Computed values

cobalt hafnium oxide (Co2Hf5O12) [C2/m] was studied in DFT-PBE, where its magnetic moment equals 0.00 μB/atom.
Cs2Se [P63/mmc] was studied in hybrid DFT (HSE06), where its calculated band gap equals 2.93 eV.
BaPd2B2C [I4/mmm] was studied in DFT (r2SCAN), where its magnetic moment equals 0.00 μB/atom.
Within DFT-PBE, nickel aluminum tin silicide (Ni4Al4SnSi) [P3m1] is found to have a volume of 14.3 Å³/atom.
sodium thallium cobalt chloride (NaTl2CoCl6) [Fm-3m] (no spin) was studied in r2SCAN+rVV10, where its formation energy equals -1.28 eV/atom.
Within DFT (r2SCAN), cobalt nitride (Co5N) [I4/m] is found to have a magnetic moment of 1.39 μB/atom.
Ni3Zr2As2Te [I-4m2] was studied in DFT (r2SCAN), where its volume equals 18.7 Å³/atom.
lithium vanadium chloride (LiVCl3) [P-31m] was studied in r2SCAN+U+rVV10, where its density equals 2.77 g/cm³.
Within DFT (r2SCAN), intermetallic BaSr6Pd [I4/m] is found to have a volume of 49.0 Å³/atom.
Within r2SCAN+U, cesium cobalt chloride (Cs2CoCl6) [Fm-3m] is found to have a calculated band gap of 0.00 eV.
Within DFT-PBE, barium zirconium oxide (Ba4Zr3O10) [I4/mmm] (no spin) is found to have a volume of 16.0 Å³/atom.
SbXeBr3 [I2_13] was studied in r2SCAN+rVV10, where its magnetic moment equals 0.00 μB/atom.
Within DFT-PBEsol, lead titanium vanadium oxide (Pb2TiVO6) [I4mm] is found to have a formation energy of -2.15 eV/atom.
Within DFT-PBE, iron vanadium oxide (FeVO4) [P2/c] is found to have a volume of 11.3 Å³/atom. When FeVO4 (Cmcm) is measured, the volume is 11.86 Å³/atom (diffraction).
Eu2NI [R-3m] was studied in DFT (r2SCAN), where its shear modulus equals 30.8 GPa and its Young's modulus equals 77 GPa.
Within DFT (r2SCAN), intermetallic Co2PdPt4Cu [P4mm] (remark: the magnetic order is undecided) is found to have a magnetic moment of 0.70 μB/atom.